At the revPBE level, a neutral vacancy on the Pd sublattice (V_Pd) (next to 10 Ni and 2 Pd) in PdNi [C2/m, no. 12] (24 atoms/cell) shows a density of states within about 0.4 eV of the Fermi level of 1.423 states/eV per atom, a spin polarisation near the Fermi level of -61.87 %, a net spin moment of the cell of 11.97 μB and a largest spin moment on one atom of 0.834 μB.
According to DFT-PBEsol, the (010) surface of WSiC2 [Pmn21] (6.6 Å film) has a work function of 4.49 eV.
At the DFT-r2SCAN level, Pt2GeSi [P21/m, no. 11] shows a density of states at the Fermi level of 0.227 states/eV per atom.
According to DFT-r2SCAN, a neutral vacancy on the Sn sublattice (V_Sn) (site 2 of 2) in Si3GeSn2 [P3m1, no. 156] (24 atoms/cell) has a density of states within about 0.4 eV of the Fermi level of 0.258 states/eV per atom.
At the DFT (LDA) level, a two-dimensional crystal of WTe2 [R3m, no. 160] (layer count 1) shows an ionization potential of 4.81 eV.
At the DFT-PBE level, a Co-on-Mn substitution (Co_Mn) in Cu3Au-type MnNi3 (1/8 substitution) (remark: doubtful: the average over energy may be far from the value at the Fermi level itself, and can even change the other way) shows a density of states within about 0.4 eV of the Fermi level of 1.036 states/eV per atom and a spin polarisation near the Fermi level of -19.72 %.
According to HSE06+D3(BJ), a sheet of GaAlO3 [R3m] (3 layers) has a calculated band gap of 0.00 eV. Experimentally, GaAlO3 (alloy, R-3c) has a band gap of 6.45 eV (film, XPS energy-loss onset).
At the r2SCAN+rVV10 level, a sheet of 1T-TiSe2 [P-3m1] (2 layers) shows a work function of 5.50 eV.
At the DFT-PBE level, the (100) surface of Al3P2As [I-4m2] (3.9 Å film) shows an electron affinity of 3.73 eV.
At the MEAM (force field) level, a (001)-oriented MoPt surface [Pmma, no. 51] (d_slab = 19.6 Å) shows a surface energy of 2.15 J/m².
According to DFT-PBE, HfMoAs4 [Cm, no. 8] (remark: doubtful: it includes the strain energy of another functional's geometry) has an energy of formation of -0.46 eV per atom.
According to DFT-PBE, a (110)-oriented GeSiO4 surface [C2221, no. 20] (d_slab = 10.0 Å) has an ionization potential of 8.21 eV.